First-principles data

- tetragonal SnZnAu2Te4 (I-4): PET-OMAD-S (machine-learned potential) heat of formation -0.1 eV atom⁻¹
- PtPd (I41/amd): AM05 heat of formation 0.0 eV atom⁻¹
- Hf2ZrNbN4 (Pmmm): MACE-MPA-0 (machine-learned potential) (remark: without LO-TO splitting) highest optical phonon frequency at Γ 496 cm-1
- tetragonal AlLaLi2O4 (I-42m): HSE06 lowest optical-branch frequency at the BZ center (negative for an imaginary mode) 176.3 cm-1
- rhombohedral AlIn3AsSb3 (R3m): MACE-MPA-0 (machine-learned potential) lowest optical-branch frequency at the BZ center (negative for an imaginary mode) 30.30 cm-1
- orthorhombic Cd5SSe3Te (Imm2): MN15 computed bandgap 2.3 eV
- cubic TaAlBa2O6 (Fm-3m): PBEsol heat of formation -3.2 eV atom⁻¹
- triclinic GaAl3Ca6As8 (P1): r2SCAN directionally averaged hole effective mass (harmonic mean) 0.284 mₑ, maximum zone-centre phonon frequency ω_max of the modelled cell 365.8 cm-1, Ca3Al2As4–Ca3Ga2As4 mixing energy (C2/c endmembers as reference) 0.186 meV per atom
- monoclinic In3MgBa2 (Cm), ε_biax = -1.5% in the (001) plane: HISS atomic volume 32 Å3/atom
- rhombohedral AlPt3Hf2 (R-3m): MACE-MPA-0 (machine-learned potential) atomic volume 17 Å3/atom
- TiNbP2 (P-3m1): PBEsol (remark: doubtful) basal-plane Drude plasma energy ħω_p 3.912 eV
- trigonal Nb2C (P-3m1), under uniaxial strain of -1.2% in the [0001] direction: r2SCAN average strain perpendicular to the loading direction 0.259 %
- orthorhombic NbSi2 (Cmcm), ε_biax = -1.2% in the (001) plane: LDA density of electronic states g(E) within roughly 0.2 eV on either side of the Fermi level 0.427 states/eV per atom
- tetragonal ULi3O4 (I4/mmm), +3% strain along [100], no Poisson relaxation: HISS computed bandgap 5.2 eV
- monoclinic Cd2Ba4Sb3P (Cm): LDA (remark: doubtful: it includes the strain energy of another functional's geometry) heat of formation -0.9 eV atom⁻¹
- tetragonal In2CuAgSe4 (I-4), at a pressure of 4 GPa: HSE06 computed bandgap 1.0 eV; vs lab value: In2CuAgSe4 (alloy, I-42d): band gap = 1.14 eV (film, optical absorption)
- gamma-Si3N4, +3% biaxial (111) strain at constant perpendicular cell length: MACE-MPA-0 (machine-learned potential) strain energy Es 40.04 meV per atom, half-trace of the in-plane stress tensor (compression negative) 23.19 GPa
- Ge (Cmcm): r2SCAN mass density 6.257 g/cm3, ⟨dNN⟩ 2.741 angstrom, cell parameter a 2.955 angstrom, b 7.153 angstrom, c-axis lattice parameter 3.648 angstrom, average distance from the Ge site to its 8 nearest neighbors 2.825 angstrom; vs lab value: Ge (fcc, Fd-3m): density = 5.32 g/cm³ (293 K)
- Rb2ZnGeTe4 (I-42m): PBEsol (remark: without LO-TO splitting) highest optical phonon frequency at Γ 228 cm-1
- tetragonal NbLaO4 (I41/amd): r²SCAN+D3(BJ) computed bandgap 4.7 eV; vs lab value: NbLaO4 (monoclinic fergusonite, C2/c): band gap = 4.35 eV (powder, UV-vis diffuse reflectance)
- cubic YZn (Pm-3m), in the MgY lattice: PET-OMAD-S (machine-learned potential) (remark: without LO-TO splitting) highest optical phonon frequency at Γ 98 cm-1
- Ru, under uniaxial strain of -3% in the [11-20] direction: PBEsol density of electronic states g(E) within roughly 0.2 eV on either side of the Fermi level 0.777 states/eV per atom, mean Fermi speed 6.719 10⁵ m/s, longitudinal stress in uniaxial tension (+) or compression (−) -19.02 GPa
- tetragonal AgMgSr2 (P4mm): OFR2 heat of formation -0.1 eV atom⁻¹
- tetragonal AuPd2V (P4/mmm), under uniaxial strain of -0.75% in the [100] direction: HISS+SOC computed bandgap 0.0 eV
- tetragonal Ga2ZrSi (P4/mmm): PBEsol elastic tensor component C33 113.9 GPa, elastic tensor component C44 42.58 GPa, polarization-averaged intraband plasma energy 6.567 eV, basal-plane Drude plasma energy ħω_p 6.943 eV, Drude plasma energy ħω_p along the c axis 5.743 eV, direction-averaged ρλ 9.178 10⁻¹⁶ Ω m²
- monoclinic Sn3Ag2Au2Ba2Ge (C2): PBEsol isotropic aggregate VS 1.783 km/s, elastic Debye temperature θD 203.2 K
- monoclinic MoSnTe4 (Cm): LDA heat of formation -0.1 eV atom⁻¹
- tetragonal CdKRbO2 (I4mm): PET-MAD-S 1.6 (machine-learned potential) G_Hill 13.17 GPa, Young's modulus E in the Hill approximation 34.70 GPa, elastic tensor component C11 42.88 GPa, elastic tensor component C12 18.48 GPa, elastic tensor component C13 22.96 GPa, elastic tensor component C33 87.78 GPa
- triclinic SnCd2SiAsSb3 (P1): HISS directionally averaged hole effective mass (harmonic mean) 0.129 mₑ
- SnHg3Se2Te2 (Fmm2), on the lattice of SnPb3Se2Te2: r2SCAN ⟨dNN⟩ 2.737 angstrom, average distance from the Hg site to its 6 nearest neighbors 3.253 angstrom
- monoclinic W2NbCN2 (Cm): PBEsol room-temperature resistivity 17 μΩ·cm
- rhombohedral ordered CdSe0.8Te0.2 (R3m): PET-OMAD-S (machine-learned potential) bulk modulus B 49 GPa